DFT results

compound  symmetry  system  method  remark  result  measured
ZnGa2PbO6  P-6m2  -  PBE+U  doubtful  density of states within about 0.2 eV of the Fermi energy 0.135 states/eV per atom  -
body-centered cubic silver  -  -  PBEsol  -  V/N 16.8 A^3/atom  Ag (Fm-3m): volume 16.87 Å³/atom (diffraction)
SnGe3O8  C2/m  -0.5% uniaxial strain parallel to [001]  LDA  -  calculated direct gap E_g,dir 1.479 eV  -
Zr3VO8  Pm-3m  at 8 GPa  r2SCAN  -  V/N 10.2 A^3/atom  -
Sr2Zr2Se3Te3  Amm2  cell parameters taken from Ba2Zr2Se3Te3  vdW-DF-cx  -  density of states within about 0.2 eV of the Fermi energy 0.233 states/eV per atom  -
ScSn3Si4  Pm-3m  -0.75% (001) biaxial strain  PW91  -  density of states within about 0.2 eV of the Fermi energy 0.607 states/eV per atom  -
NaBiS2  R-3m  -0.8% biaxial strain in the (0001) plane  r2SCAN+D3(BJ)  -  V/N 23.1 A^3/atom  -
BaCaMg2Zn2  Amm2  -  PBE  -  density of states within about 0.4 eV of the Fermi energy 0.653 states/eV per atom  -
TiTaC2  R-3m  -  PBEsol  -  V/N 10.5 A^3/atom  -
Na2Li2TeSe3  P3m1  pressure: 1.5 GPa  PET-MAD-S 1.6 (machine-learned potential)  -  V/N 22.5 A^3/atom  -
Al2PAs  R3m  +0.5% (0001) biaxial strain  GW (G0W0 from PBE)  -  calculated direct gap E_g,dir 2.961 eV  -
2H-SiC  P63mc  at 12 GPa, started as wurtzite  GW (G0W0 from PBE)  -  calculated direct gap E_g,dir 5.119 eV  SiC (cubic, F-43m) at ambient pressure: smallest direct gap 6.0 eV (300 K)
HfGeSi4N8  F-43m  -  B3LYP  -  calculated band gap 4.90 eV  -
TaMoO4  -  two-dimensional crystal, -0.75% in-plane biaxial strain  MACE-MPA-0 (machine-learned potential)  -  elastic strain energy 2.074 meV/atom; avg. in-plane σ_2D (tension > 0) -1.688 N/m  -
Ga3P3H2  -  two-dimensional crystal  HSE06@PBE  doubtful  electron affinity (EA) 1.74 eV  -
MgZnSe2  P3m1  -  PBEsol+U  -  V/N 24.3 A^3/atom  -